Computed values

Task: estimate the r2SCAN+rVV10 result for monoclinic ZnGe(PO4)2 in C2/m.
Answer: bulk modulus 98 GPa

Task: estimate the r2SCAN+U result for monoclinic Sr2CaCu6(BO3)6 in C2.
Answer: bulk modulus 87 GPa

Task: estimate the r2SCAN result for rhombohedral MgPt3Ga3 in R-3.
Answer: bulk modulus 144 GPa

Q: What does r2SCAN+U give for triclinic La4MgMo2O12 in P-1?
A: The bulk modulus is 145 GPa.

Task: estimate the r2SCAN result for orthorhombic UIrGe in Pnma.
Answer: bulk modulus 155 GPa

Q: What does r2SCAN give for AuZn2 in I4/mmm?
A: The bulk modulus is 112 GPa.

Q: What does r2SCAN+rVV10 give for orthorhombic RbZnCl3 in Cmc21?
A: The bulk modulus is 15 GPa.

Task: estimate the r2SCAN result for hexagonal CeCdTl in P63/mmc.
Answer: bulk modulus 53 GPa

Task: estimate the PBEsol result for tetragonal TlLa4Se3 in I4/mmm.
Answer: bulk modulus 67 GPa

Task: estimate the r2SCAN result for tetragonal ErV4Al8 in I4/mmm.
Answer: bulk modulus 101 GPa

Task: estimate the r2SCAN+D4 result for orthorhombic GeSe.
Answer: bulk modulus 26 GPa
Experimentally, it has a bulk modulus of 37.9 GPa.

Task: estimate the r2SCAN+rVV10 result for monoclinic TiSn9O20 in C2/m.
Answer: bulk modulus 215 GPa